First-principles data

DFT-PBEsol gives parascandolaite (MgKF$_{3}$) a lattice parameter a of 3.985 angstrom, a density ρ of 3.160 g cm⁻³, a mean nearest-neighbour (NN) spacing of 2.157 angstrom, a smallest first-neighbour distance of potassium of 2.818 angstrom and a maximum distance from K to its first-shell neighbors of 2.818 angstrom. When MgKF3 (Pm-3m) is measured, a = 3.989 Å (cubic perovskite) and the density is 3.188 g/cm³ (cubic perovskite, 293 K, X-ray density).

revTPSS predicts that NiPtFeMn [P4mm, #99] has a cell volume per atom of 12.6 Å³ per atom.

DFT-PBE gives YLa$_{5}$O$_{9}$ [P3m1, #156] (biaxially strained by +1.2% in the (0001) plane) a relative change in the (0001) interplanar spacing of -1.443 %.

DFT (LDA) gives SiC [P3m1, #156] a cell volume per atom of 10.3 Å³ per atom. As measured, SiC (R3m) has a volume of 10.34 Å³/atom (diffraction).

PET-MAD-S 1.6 (machine-learned potential) gives ZrTi2N3 [I4/mmm] (+2% biaxial strain in the (001) plane, other dimensions held) (remark: without LO-TO splitting) a highest phonon wavenumber at q = 0 (without LO–TO splitting) of 562 cm-1.

PBE+D3(BJ) gives Ag2HgSi [F-43m] a heat of formation of 0.33 eV/atom.

PET-OMat-S+D3(BJ) (machine-learned potential) gives ordered Ge$_{0.25}$Si$_{0.75}$O$_{2}$ [P3, #143] a cell volume per atom of 16.1 Å³ per atom.

DFT-PBEsol predicts that Co$_{2}$SSb$_{2}$O [Pm, #6] (biaxially strained by -1.5% in the (010) plane) has a computed band-gap energy of 0.00 eV.